With r²SCAN, we obtain for LiLa₃Mg₂Ag₃As₆ (Cm, #8) a theoretical E_gap of 0.00 eV.

With HSE06, we obtain for ordered In₀.₅Ga₀.₅Se (P6₃mc, #186) a theoretical E_gap of 1.31 eV.

Calculations on GdAlO₃ (P6₃/mmc, #194) with HSE06 yield a theoretical E_gap of 5.09 eV. Experimentally, GdAlO3 (Pnma) has an optical gap of 7.08 eV (host exciton energy).

Calculations on Y₇Mg₂₂ (R3m, #160) with r²SCAN yield a theoretical E_gap of 0.00 eV.